Ti<sub>2</sub>SnGeO<sub>8</sub> (space group P-1, triclinic) by HSEsol → calculated energy band gap 3.22 eV
(11-20) hexagonal molybdenum monophosphide surface, slab thickness = 8.0 Å by vdW-DF-C09 → calculated energy band gap 0.00 eV [experiment: bulk MoP (P-6m2): band gap 0 eV (a metal, no gap)]
MoReS<sub>4</sub> (space group Pm, monoclinic), 2D form, 4 layers thick by r2SCAN+D3(BJ)-ATM → calculated energy band gap 0.00 eV
NaNbO3 (space group R3c), (11-20) surface, 10.8 Å film by PBE0@PBE → calculated energy band gap 5.20 eV [experiment: bulk NaNbO3 (Pbcm): band gap 3.4 eV (approximate typical value)]